{"formula": "keatite (SiO2)", "sg": "P43212, No. 96", "xc": "PBEsol+D3(BJ)", "remark": "doubtful: it includes the strain energy of another functional's geometry", "formation energy from the elements [eV per atom]": -2.76, "observed": "SiO2 (P3221): formation enthalpy -910.6 kJ/mol, or -3.146 eV/atom (298.15 K, CODATA key value)"}
{"formula": "Cs3RbCd4O2Se4", "sg": "P1", "xc": "SevenNet-0 (machine-learned potential)", "formation energy from the elements [eV per atom]": -0.99}